DFT results

We ran PBEsol on a 2D slab of NiSnBr6 in R3 (layer number N = 1) and found that its total magnetic moment per atom is 0.25 Bohr magnetons per atom.
We ran LDA on Co (111) in Fm-3m (12.0 Å thick film) and found that its total magnetic moment per atom is 1.59 Bohr magnetons per atom.
When Fe2PtPd (110) in Pmmm (4.3 Å thick film) is calculated with PBE, the total magnetic moment per atom is 1.72 Bohr magnetons per atom.
We ran rev-vdW-DF2 on a sheet of Ni2Cl3Br in C2/m (1 layer) and found that its total magnetic moment per atom is 0.67 Bohr magnetons per atom.
When CoFe (10-10) in R-3m (3.6 Å thick film) is calculated with PBEsol, the total magnetic moment per atom is 2.25 Bohr magnetons per atom.
When FeCoB2 (010) in Pmc2_1 (7.8 Å thick film) is calculated with PBEsol, the total magnetic moment per atom is 0.45 Bohr magnetons per atom.
When Mn3Fe2RuAs3 in Amm2 is calculated with PBE, the total magnetic moment per atom is 1.41 Bohr magnetons per atom.
When RhCo (11-20) in P-6m2 (5.2 Å thick film) is calculated with vdW-DF-cx, the total magnetic moment per atom is 1.33 Bohr magnetons per atom.
When CrGeTe2 (001) in Pnnm (6.1 Å thick film) is calculated with PBE, the total magnetic moment per atom is 1.00 Bohr magnetons per atom.
When FeNiB2 (010) in Amm2 (8.4 Å thick film) is calculated with PBE, the total magnetic moment per atom is 0.24 Bohr magnetons per atom.
We ran PBE on NiAs-type CrSe (10-10) (9.8 Å thick film) (remark: not the ground state) and found that its total magnetic moment per atom is 1.99 Bohr magnetons per atom.
We ran LDA on the (111) surface of CeB6 in Pm-3m (4.7 Å film) and found that its total magnetic moment per atom is 0.07 Bohr magnetons per atom.
When GdPtBi in F-43m is calculated with PBEsol, the total magnetic moment per atom is 2.34 Bohr magnetons per atom. Experiment gives GdPtBi (F-43m) a saturation moment per atom of 2.167 μB (single crystal, in a saturating field, 1.4 K, high-field magnetisation).
When Rh3Co2Ni in R32 is calculated with rSCAN, the total magnetic moment per atom is 1.20 Bohr magnetons per atom.
When BaSrCoNiO5 in Pmmm is calculated with PBEsol, the total magnetic moment per atom is 0.48 Bohr magnetons per atom.
We ran PBE on the (100) surface of FeCoSi2 in P21 (4.4 Å film) and found that its total magnetic moment per atom is 0.50 Bohr magnetons per atom.
When a (110)-oriented slab of Fe (thickness ~14 Å, Cu replacing the outermost Fe atoms) is calculated with PBEsol, the total magnetic moment per atom is 1.60 Bohr magnetons per atom.
When a 2D slab of VOBr in Pmmn (layer number N = 1) is calculated with PBE+D3(BJ), the total magnetic moment per atom is 0.67 Bohr magnetons per atom.
We ran PBE on a (101)-oriented slab of MnGa (approximately 9 Å thick, {111} in cubic notation, with aluminum replacing the outermost gallium) and found that its total magnetic moment per atom is 1.35 Bohr magnetons per atom.
We ran WC on Fe2PtNi (110) in Pmmm (8.5 Å thick film) and found that its total magnetic moment per atom is 1.66 Bohr magnetons per atom.
When Ni2Cu3 in C2/m is calculated with PW91, the total magnetic moment per atom is 0.00 Bohr magnetons per atom.
When the (100) surface of Cu2Sb-type MnAlGe in P4/nmm (9.7 Å film) is calculated with rev-vdW-DF2, the total magnetic moment per atom is 0.77 Bohr magnetons per atom.
We ran LDA on a 2D slab of CdMnCl4 in C2/m (2-layer slab) and found that its total magnetic moment per atom is 0.83 Bohr magnetons per atom.
When ScTiBiAlO6 in R3 is calculated with PBE, the total magnetic moment per atom is 0.07 Bohr magnetons per atom.
When the (10-10) surface of MnFeTe2 in P-3m1 (7.2 Å film) is calculated with PBE, the total magnetic moment per atom is 1.26 Bohr magnetons per atom.
We ran rev-vdW-DF2 on a 2D slab of trigonal FeGa2S4 (2-layer slab) and found that its total magnetic moment per atom is 0.54 Bohr magnetons per atom.
We ran PBEsol on a (0001)-oriented slab of Ni (thickness ~12 Å, Co replacing the outermost Ni atoms) and found that its total magnetic moment per atom is 0.98 Bohr magnetons per atom.
When the (100) surface of VNbO4 in I-4m2 (3.9 Å film) is calculated with PBEsol, the total magnetic moment per atom is 0.33 Bohr magnetons per atom.
When MnSe (10-10) in P6_3/mmc (6.5 Å thick film) is calculated with PBE (remark: not the ground state), the total magnetic moment per atom is 2.06 Bohr magnetons per atom.
When Ti2NbVO8 in C222 is calculated with PBEsol, the total magnetic moment per atom is 0.16 Bohr magnetons per atom.
When cubic CrN (110) (4.3 Å thick film) is calculated with RPBE (remark: not the ground state; doubtful), the total magnetic moment per atom is 1.10 Bohr magnetons per atom.
We ran LDA on α-MoCl3 and found that its total magnetic moment per atom is 0.00 Bohr magnetons per atom.